Computed values

Cu3Ni (space group I4/mmm) | DFT-r2SCAN | formation enthalpy: 0.03 eV atom⁻¹
CsNaMoCl6 (space group P312), +2.4% biaxial strain in the (0001) plane, other dimensions held | DFT-r2SCAN | total magnetic moment per atom: 0.22 μB/atom
Ni2CuSn (space group I4/mmm), +1% biaxial strain in the (001) plane | DFT-r2SCAN | atomic volume: 13.0 Å³ per atom [observed: unstrained Ni2CuSn (Fm-3m): volume 13.05 Å³/atom (diffraction)]
HfMn3P2 (space group I4mm) | MACE-MPA-0 (machine-learned potential) | formation enthalpy: -0.67 eV atom⁻¹
LaCuSi (space group P-6m2), on the lattice of LaZnSi | DFT-HSE06 | theoretical bandgap energy: 0.00 eV
Ag2GeTe2S (space group Cmc21), at 2 GPa | DFT-r2SCAN | lowest ω_opt(Γ) (< 0 if imaginary): 20.01 cm^-1
rock-salt indium monophosphide (space group Fm-3m), -0.75% uniaxial strain along [111] | r²SCAN-L | atomic volume: 20.8 Å³ per atom [observed: unstrained InP (F-43m): volume 25.27 Å³/atom (diffraction)]
calcium ferrate(IV) (CaFeO3) (space group Pm-3m), on the lattice of BaFeO3 | PET-OMat-S (machine-learned potential) (remark: without LO-TO splitting) | highest optical phonon frequency at Γ: 442 cm^-1
TiNbO4 (space group I-4m2) | DFT-r2SCAN | lattice parameter along the a axis: 3.903 Å | c-axis lattice parameter: 9.748 Å | calculated density: 4.580 g/cm^3 | mean nearest-neighbor separation: 1.996 Å | average distance from Ti to its 6 nearest neighbors: 2.008 Å
Ga2AlNP2 (space group I-4m2) | DFT-HSE06 | theoretical bandgap energy: 1.53 eV
Rb2SrMgSb2 (space group P-4m2) | DFT-r2SCAN | lowest ω_opt(Γ) (< 0 if imaginary): 50.95 cm^-1 | lattice thermal conductivity at 300 K, averaged over x, y and z: 0.746 W/m-K | lattice contribution to the thermal conductivity normal to the c axis at 300 K: 0.804 W/m-K | c-axis lattice thermal conductivity at 300 K: 0.629 W/m-K | lattice thermal conductivity (κxx + κyy + κzz)/3 at 300 K with one isotope per element: 0.748 W/m-K
MgY2Rh2 (space group Immm), at 6 GPa | PBEsol+DMFT | long-time d-shell moment in the paramagnet (maximum over sites): 0.009 μ_B | maximum instantaneous local moment of a d shell: 1.120 μ_B | ratio of the quasiparticle effective mass to the band mass: 1.029
YAgSe2 (space group C2/m), +1% biaxial strain in the (010) plane | DFT-HSE06 | theoretical bandgap energy: 2.63 eV
TaNiSi (space group F-43m), at 15 GPa | DFT-PBEsol | N(E) within ~0.2 eV of EF: 0.694 states/eV per atom | mean carrier speed at the Fermi energy: 4.014 10⁵ m/s | intraband plasma frequency ωp (isotropic average): 4.989 eV | ρ0λ averaged over transport directions: 8.741 10⁻¹⁶ Ω m²
Ta2Ti3CN4 (space group P3m1) | MACE-MPA-0 (machine-learned potential) | atomic volume: 10.5 Å³ per atom
In3GaAs4 (space group P-4m2), +1.5% biaxial strain in the (110) plane, other dimensions held | PET-OMAD-S (machine-learned potential) | lowest ω_opt(Γ) (< 0 if imaginary): 47.03 cm^-1
Al4P3Sb (space group P3m1) | DFT-HSE06 | theoretical bandgap energy: 0.90 eV
lutetium sesquiselenide (Lu2Se3) (space group P21/m) | DFT-r2SCAN | relative total energy (R-3c phase taken as zero): 70.96 meV per atom
Sr6SiO8 (space group Fm-3m) | rigid-ion Morse (force field) | lowest ω_opt(Γ) (< 0 if imaginary): 80.08 cm^-1
LaTi3 (space group P-6m2) | DFT-HSE06 | formation enthalpy: 0.32 eV atom⁻¹
BaMgZrSe4 (space group P4/nbm), +0.8% biaxial strain in the (001) plane | DFT-r2SCAN | theoretical bandgap energy: 2.81 eV
WMoO6 (space group R3m) | N12 | incompressibility: 137 GPa
MgIn2GeN4 (space group I-42m) | SevenNet-l3i5 (machine-learned potential) | lowest ω_opt(Γ) (< 0 if imaginary): 130.0 cm^-1
WSeCl4 (space group P-1) | rVV10 | lowest ω_opt(Γ) (< 0 if imaginary): 39.70 cm^-1
Sn2AlNbO6 (space group Pmm2) | DFT-PBEsol (remark: doubtful: it relaxed to a cell whose proportions differ from the given one's by over 8%) | formation enthalpy: -2.21 eV atom⁻¹
BaCdSn2Te4 (space group P2/m) | PET-OMAD-S (machine-learned potential) | formation enthalpy: -0.57 eV atom⁻¹
1T-hafnium(IV) selenide, +1.5% shear strain between [1-100] and [0001] | optB86b-vdW | lowest ω_opt(Γ) (< 0 if imaginary): 91.46 cm^-1
AlGa3P3Sb (space group P3m1) | SCAN+rVV10 (remark: doubtful: it includes the strain energy of another functional's geometry) | formation enthalpy: -0.37 eV atom⁻¹
Ag2InGaBr4I4 (space group P1) | DFT-PBEsol | longitudinal acoustic velocity (polycrystalline average): 1.550 km s⁻¹ | isotropic aggregate VS: 0.880 km s⁻¹ | Debye temperature ΘD from the average sound velocity: 87.61 K
SbSeCl (space group C2/m) | PET-MAD-S 1.6+D3(BJ) (machine-learned potential) (remark: without LO-TO splitting) | highest optical phonon frequency at Γ: 224 cm^-1
Hf2Nb3V3S12 (space group P1) | r²SCAN-L (remark: doubtful) | conduction-band effective mass: 1.38 m_0
hexagonal tantalum disilicide, at 10 GPa | DFT-PBEsol (remark: without LO-TO splitting) | highest optical phonon frequency at Γ: 437 cm^-1